Computed values

compound  space group  method  calculated band gap Eg [eV]  experiment
ZrRuZn4  F-43m, cubic  r2SCAN  0.28  -
BiScO4  P2/c, monoclinic  HSE06  2.58  -
dimagnesium carbide (Mg2C)  Fm-3m, cubic  HSE06  1.40  -
Fe5Si2B  I4/mcm, tetragonal  r2SCAN  0.00  -
BaSr3SbAsO  I4mm, tetragonal  r2SCAN  1.16  -
Al5C3N  P63/mmc  HSE06  2.31  Al5C3N (alloy, P63/mmc): band gap 2.2 eV
CeTiGe  P4/nmm  r2SCAN  0.00  band gap 0 eV (a metal, no gap)
Sr2CaF6  Immm  HSE06  9.07  -
bismuth magnesium titanate (Bi2MgTiO6)  R3, rhombohedral  HSE06  3.91  -
SnI2Cl2  C2/c  HSE06  3.25  -
Au4In3Sn2Sb  P3m1, trigonal  r²SCAN+rVV10  0.00  -
LiCaPaF8  Pmmm  HSE06  6.43  -